Simulation summary

| Crystal | Symmetry | Case | measured | Theory | Remark | Result |
|---|---|---|---|---|---|---|
| In2Ga3As4Sb | I-4m2 | - | - | PET-MAD-S 1.6 (machine-learned potential) | - | VRH shear modulus G 30.55 GPa; isotropic Young's modulus in the Voigt–Reuss–Hill (VRH) scheme 77.65 GPa; elastic tensor component C<sub>11</sub> 102.4 GPa; elastic tensor component C<sub>12</sub> 24.44 GPa; elastic tensor component C<sub>13</sub> 41.70 GPa; elastic tensor component C<sub>33</sub> 87.56 GPa |
| tetragonal ordered BaHf<sub>0.5</sub>Zr<sub>0.5</sub>O<sub>3</sub> | P4/mmm, No. 123 | biaxially strained by -2.4% in the (001) plane | - | PET-OMat-S (machine-learned potential) | - | strain energy 19.53 meV per atom; mean biaxial stress (tension positive) -9.154 GPa |
| L12 NbRh<sub>3</sub> | - | - | volume = 14.43 Å³/atom (diffraction) | PET-OMat-S (machine-learned potential) | - | volume per atom 14.8 Å³/atom |
| monoclinic YInSi<sub>2</sub>O<sub>7</sub> | C2, No. 5 | - | - | SevenNet-0+D3(BJ) (machine-learned potential) | - | volume per atom 12.6 Å³/atom |
| tetragonal TiPtAg | I4mm, No. 107 | - | - | HSE12s | - | elastic tensor component C<sub>13</sub> 111.7 GPa; elastic tensor component C<sub>33</sub> 204.9 GPa; elastic tensor component C<sub>44</sub> 82.27 GPa; Poisson's ratio (Voigt–Reuss–Hill average) 0.326 |
| Sb3GaN4 | P3m1 | - | - | N12 | - | volume per atom 15.0 Å³/atom |
| TaVAu6 | Cmmm | - | - | SevenNet-0 (machine-learned potential) | - | compression modulus 150 GPa |
| monoclinic K<sub>2</sub>PBr<sub>5</sub> | C2, No. 5 | - | - | GGA-PBEsol | doubtful | orientationally averaged effective hole mass (harmonic average) 1.285 m_0 |